First-principles data

Q: What does r²SCAN+D3(BJ) give for Hf$_{3}$Pt$_{2}$S$_{3}$Se$_{7}$ (space group P3m1, no. 156)?
A: The calculated largest E$_{g}$ near the Fermi energy is 0.303 eV and the calculated HOMO-LUMO energy gap ΔE$_{HL}$ is 0.303 eV.

Q: What does r²SCAN+rVV10 give for cobalt incorporated on the silver sublattice in BaScAgS$_{2}$Se (space group Cmcm, no. 63) (substitution level 1/6) (remark: doubtful: the run may have ended in a false, metastable or unconverged electronic or spin state)?
A: The calculated largest E$_{g}$ near the Fermi energy is 0.438 eV and the calculated HOMO-LUMO energy gap ΔE$_{HL}$ is 0.393 eV.

Task: estimate the HSE06 result for phosphorus incorporated on the oxygen sublattice (2-fold site) in GdSeO$_{3}$Cl (space group Pnma, no. 62) (substitution level 1/12).
Answer: calculated largest E$_{g}$ near the Fermi energy 1.745 eV, calculated HOMO-LUMO energy gap ΔE$_{HL}$ 1.628 eV, net μ$_{spin}$ per cell 29 Bohr magnetons and largest atomic spin magnetic moment 6.946 Bohr magnetons

Q: What does HSE06 give for lithium incorporated on the cadmium sublattice (site 2 of 2) in CdZnSeTe (space group Pm, no. 6) (substitution level 1/8)?
A: The calculated largest E$_{g}$ near the Fermi energy is 1.615 eV and the calculated HOMO-LUMO energy gap ΔE$_{HL}$ is 0.000 eV.

Q: What does PBE0 give for ruthenium incorporated on the silicon sublattice in Ba$_{3}$SiO$_{5}$ (space group I4/mcm, no. 140) (substitution level 1/4)?
A: The calculated largest E$_{g}$ near the Fermi energy is 2.739 eV, the calculated HOMO-LUMO energy gap ΔE$_{HL}$ is 2.739 eV and the net μ$_{spin}$ per cell is 2 Bohr magnetons.

Q: What does HSE06 give for InAl$_{7}$P$_{4}$As$_{4}$ (space group Pm, no. 6)?
A: The calculated largest E$_{g}$ near the Fermi energy is 2.297 eV and the calculated HOMO-LUMO energy gap ΔE$_{HL}$ is 2.297 eV.

Q: What does HSE06 give for a neutral Te interstitial in CdHgZn2Te4 (space group Amm2) (32-atom cell)?
A: The calculated largest E$_{g}$ near the Fermi energy is 0.679 eV and the calculated HOMO-LUMO energy gap ΔE$_{HL}$ is 0.679 eV.

Q: What does HSE06+D3(BJ) give for a neutral gallium interstitial in In$_{3}$GaTeSe$_{3}$ (space group Pmn2$_{1}$, no. 31) (32-atom simulation cell)?
A: The calculated largest E$_{g}$ near the Fermi energy is 1.124 eV and the calculated HOMO-LUMO energy gap ΔE$_{HL}$ is 0.000 eV.

Experiment gives undoped Ag2ZnSiS4 (monoclinic, Pc) a band gap of 3.28 eV (direct).
Q: What does r²SCAN0 give for Te substituting for S (site 4 of 4) in Ag2ZnSiS4 (space group Pc) (1 in 16)?
A: The calculated largest E$_{g}$ near the Fermi energy is 3.638 eV and the calculated HOMO-LUMO energy gap ΔE$_{HL}$ is 3.638 eV.

Measurements on PbS0.5Se0.5 (alloy, Fm-3m) find a band gap of 0.33 eV (300 K).
Q: What does r2SCAN give for ordered PbS$_{0.5}$Se$_{0.5}$ (space group Cm, no. 8)?
A: The calculated largest E$_{g}$ near the Fermi energy is 0.713 eV and the calculated HOMO-LUMO energy gap ΔE$_{HL}$ is 0.713 eV.

Q: What does GW (G0W0@r²SCAN) give for Ge substituting for Zn in Cu2ZnSnS4 (space group I-4) (1 in 4) (remark: doubtful: the step to a band edge, which was taken from another method's bands, may not hold here)?
A: The calculated largest E$_{g}$ near the Fermi energy is 0.489 eV and the calculated HOMO-LUMO energy gap ΔE$_{HL}$ is 0.489 eV.

Task: estimate the DD-RSH-CAM result for gadolinium incorporated on the tantalum sublattice in double perovskite Sr$_{2}$AlTaO$_{6}$ (space group Fm$\bar{3}$m, no. 225) (substitution level 1/4).
Answer: calculated largest E$_{g}$ near the Fermi energy 4.642 eV, calculated HOMO-LUMO energy gap ΔE$_{HL}$ 0.000 eV, net μ$_{spin}$ per cell 5 Bohr magnetons and largest atomic spin magnetic moment 6.932 Bohr magnetons

Task: estimate the evGW@r²SCAN result for Sc$_{5}$In$_{2}$AlN$_{8}$ (scandium indium aluminum nitride) (space group C222, no. 21).
Answer: calculated largest E$_{g}$ near the Fermi energy 1.957 eV and calculated HOMO-LUMO energy gap ΔE$_{HL}$ 1.957 eV

Q: What does HSE06 give for the neutral lead vacancy (next to 2 S, 3 Se and 1 Te) in Pb$_{6}$S$_{2}$Se$_{3}$Te (space group P$\bar{1}$, no. 2) (36-atom simulation cell)?
A: The calculated largest E$_{g}$ near the Fermi energy is 1.019 eV and the calculated HOMO-LUMO energy gap ΔE$_{HL}$ is 0.000 eV.

In the lab, undoped Pb3O4 (P42/mbc) shows a band gap of 2.1 eV (diffuse reflectance spectroscopy).
Q: What does HSE06 give for P substituting for Pb (3-fold site) in Pb3O4 (space group P42/mbc) (1 in 12) (remark: doubtful)?
A: The calculated largest E$_{g}$ near the Fermi energy is 0.786 eV.

Task: estimate the evGW0@r²SCAN result for Pt substituting for Cu in Mg2CuGaS4 (space group I-42m) (1 in 5) (remark: doubtful).
Answer: calculated largest E$_{g}$ near the Fermi energy 1.701 eV